DFT results

When GeSi3O8 [C2/m] (-2.4% biaxial strain in the (001) plane, other dimensions held) is calculated with DFT-PBEsol, the strain energy Es is 21.98 meV atom⁻¹ and the average in-plane stress (tensile positive) is -18.37 GPa.
We ran DFT-PBEsol on Cu2In2SnSb [#115] ((001)-plane biaxial strain: +1.5%) and found that its out-of-plane strain ε⊥ for the (001) orientation is -0.972 %.
When MoZrV2Si4 [Pmm2] is calculated with DFT-r2SCAN, the ρ_calc is 5.647 g/cc, the nearest-neighbor distance averaged over all atoms is 2.557 Å, the unit-cell parameter a is 3.202 Å, the lattice parameter b is 7.826 Å, the c-axis lattice parameter is 4.711 Å and the ⟨d⟩ from the Mo site to its 12 NNs is 2.763 Å.
When Pb2CuTeO6 [I4/m] is calculated with DFT-PBE, the magnetic moment per atom is 0.1 μB per atom.
When SnMoSe4 [P-6m2] is calculated with PET-OMAD-S (machine-learned potential) (remark: doubtful: it includes the strain energy of another functional's geometry), the ΔEf is -0.3 eV/atom.
When TiSSe [#164] is calculated with PBE+D3(BJ), the ΔEf is -1.3 eV/atom.
We ran DFT-PBE on TaCoNiAl [#99] and found that its atomic volume is 13 Å³ per atom.
When Pt5InP [#123] is calculated with DFT-PBEsol, the DOS near EF (about ±0.2 eV) is 0.183 states/eV per atom.
Experiment gives AgCl (Fm-3m) a static permittivity of 11.15 (295 K). We ran PBE+D3(BJ) on rock-salt silver(I) chloride [#225] and found that its static dielectric constant ε0 is 12.
We ran DFT-PBE on a 2D form of diphosphorus triselenide (uniaxial strain εyy = -1%, y in-plane and ⊥ shortest lattice vector) and found that its electron affinity (EA) is 3.6 eV.
We ran Stillinger-Weber (force field) on ordered HgS0.5Te0.5 [#115] and found that its c44 is 22.24 GPa, its ν_VRH is 0.354, its longitudinal wave velocity of the polycrystalline aggregate is 3.022 km/s, its polycrystalline transverse sound velocity is 1.435 km/s and its Debye temperature from elastic wave velocities is 156.3 K.
We ran DFT-PBEsol on SnGe2SiO8 [#143] and found that its harmonic average of the effective mass of holes over crystal directions is 2.707 m₀.
As measured, MnPt3 (Cu3Au type, Pm-3m) has an ordered moment of 3.6 μB (for Mn, 77 K, atomically ordered). When Cu3Au-type MnPt3 (↑↓↑↓ spin stacking of (110) planes) is calculated with DFT-PBE, the DOS near EF (about ±0.4 eV) is 0.822 states/eV per atom and the largest on-site spin moment is 3.704 μB.
When In4Br7 [#166] is calculated with DFT-r2SCAN, the ΔEf is -1.0 eV/atom.
We ran DFT-r2SCAN on tetragonal LiH2N ((110)-plane biaxial strain: -1.5%) and found that its calculated bandgap energy is 4.0 eV.
We ran GW (G0W0 from PBE) on BaCaHf2O6 [#123] and found that its calculated smallest direct gap is 5.336 eV.
When InNa2AgO2 [#107] is calculated with MACE-MPA-0+D3(BJ) (machine-learned potential), the G_VRH is 8.39 GPa, the VRH Young's modulus is 23.57 GPa, the c11 is 82.57 GPa, the c12 is 11.85 GPa, the c13 is 29.33 GPa and the c33 is 65.48 GPa.
When AgNi4In [#187] (lattice parameters set to AgCu4In values) is calculated with DFT-PBEsol (remark: doubtful), the DOS near EF (about ±0.2 eV) is 0.956 states/eV per atom.
When BaPbSn2O6 [#123] (+2.4% shear deformation between [100] and [001]) is calculated with MACE-MPA-0 (machine-learned potential), the strain energy Es is 1.998 meV atom⁻¹ and the shear stress is 1.865 GPa.
We ran DFT-PBE on La2MoSbSe2 [#115] and found that its atomic volume is 27 Å³ per atom.
When HfTiO4 [P-421m] is calculated with PW91 (remark: doubtful), the electron effective mass is 3.45 m₀.
When SnGeSi2O8 [#5] ((001)-plane biaxial strain: +1.5%) is calculated with DFT (LDA) (remark: doubtful: it includes the strain energy of another functional's geometry), the strain energy Es is 6.598 meV atom⁻¹.
We ran PBE+D3(BJ) on Ga6SeS5 [#8] and found that its electron effective mass is 0.17 m₀.
When MnTiO3 [R3c] (-2.25% biaxial strain in the (0001) plane, other dimensions held) is calculated with MACE-MPA-0 (machine-learned potential), the strain energy Es is 15.31 meV atom⁻¹ and the average in-plane stress (tensile positive) is -9.949 GPa.